{"compound": "DyThSbO2", "space_group": "P4/nmm", "system": "temperature: 300", "method": "Boltzmann equation in r2SCAN", "r2SCAN BTE lattice thermal conductivity at 300 K, averaged over x, y and z [W/(m·K)]": 6.87, "r2SCAN phonon thermal conductivity κph in the direction of poorest heat conduction at 300 K [W/(m·K)]": 2.65, "r2SCAN anisotropy ratio (max/min) of the lattice thermal conductivity κL at 300 K": 3.4, "mode-averaged phonon linewidth normalized by frequency at 300 K with the r2SCAN meta-GGA [%]": 1.4, "off-diagonal fraction κOD/κL at 300 K (BTE, r2SCAN) [%]": 2}
{"compound": "1T-ZrS2", "space_group": "P-3m1", "method": "Boltzmann equation in r2SCAN+rVV10", "r2SCAN BTE lattice thermal conductivity at 300 K, averaged over x, y and z [W/(m·K)]": 12.27, "minimum over directions of the lattice thermal conductivity κl at 300 K from r2SCAN Boltzmann transport [W/(m·K)]": 3.46, "off-diagonal fraction κOD/κL at 300 K (BTE, r2SCAN) [%]": 1, "average frequency-normalised phonon broadening at 300 K from r2SCAN including dispersion interactions [%]": 3.8, "κ_lat anisotropy (most conductive over least conductive direction) at T = 300 K in r2SCAN with a dispersion correction": 4.8, "lab value": "thermal conductivity = 2.22 W/(m K)"}
{"compound": "ErOBr", "space_group": "P4/nmm", "system": "temperature: 300", "method": "Boltzmann equation in r2SCAN+rVV10", "r2SCAN BTE lattice thermal conductivity at 300 K, averaged over x, y and z [W/(m·K)]": 6.72, "minimum over directions of the lattice thermal conductivity κl at 300 K from r2SCAN Boltzmann transport [W/(m·K)]": 0.89, "κ_lat anisotropy (most conductive over least conductive direction) at T = 300 K in r2SCAN with a dispersion correction": 10.8, "average frequency-normalised phonon broadening at 300 K from r2SCAN including dispersion interactions [%]": 1.4, "off-diagonal fraction κOD/κL at 300 K (BTE, r2SCAN) [%]": 1}
{"compound": "K4HgAs2", "space_group": "R-3m", "system": "temperature: 300", "method": "Boltzmann equation in r2SCAN+rVV10", "r2SCAN BTE lattice thermal conductivity at 300 K, averaged over x, y and z [W/(m·K)]": 1.16}
{"compound": "TiS3", "space_group": "P2_1/m", "method": "Boltzmann equation in r2SCAN+rVV10", "r2SCAN BTE lattice thermal conductivity at 300 K, averaged over x, y and z [W/(m·K)]": 8.52, "minimum over directions of the lattice thermal conductivity κl at 300 K from r2SCAN Boltzmann transport [W/(m·K)]": 1.71, "off-diagonal fraction κOD/κL at 300 K (BTE, r2SCAN) [%]": 2, "average frequency-normalised phonon broadening at 300 K from r2SCAN including dispersion interactions [%]": 2.4, "κ_lat anisotropy (most conductive over least conductive direction) at T = 300 K in r2SCAN with a dispersion correction": 9.4, "lab value": "thermal conductivity = 3.5 W/(m K) (polycrystal, 95% dense, laser flash diffusivity from 323 K)"}
{"compound": "La2ThO4Se", "space_group": "P4/mmm", "system": "temperature: 300", "method": "Boltzmann equation in r2SCAN", "r2SCAN BTE lattice thermal conductivity at 300 K, averaged over x, y and z [W/(m·K)]": 6.94}
{"compound": "ZrNI", "space_group": "P21/c", "system": "temperature: 300", "method": "Boltzmann equation in r2SCAN+rVV10", "r2SCAN BTE lattice thermal conductivity at 300 K, averaged over x, y and z [W/(m·K)]": 5.89}
{"compound": "Sr3In2P4", "space_group": "Pnnm", "method": "Boltzmann equation in r2SCAN+rVV10", "r2SCAN BTE lattice thermal conductivity at 300 K, averaged over x, y and z [W/(m·K)]": 2.92, "minimum over directions of the lattice thermal conductivity κl at 300 K from r2SCAN Boltzmann transport [W/(m·K)]": 2.04, "κL,max/κL,min at 300 K (r2SCAN, BTE)": 2.28}